ordered Cd₀.₂Zn₀.₈Se (space group I-4m2), -1% biaxial strain parallel to (100) | DFT-r2SCAN | computed smallest direct gap 1.650 eV; vs measured: Cd0.2Zn0.8Se (alloy, zincblende, F-43m): band gap 2.37 eV (film, 300 K, spectroscopic ellipsometry)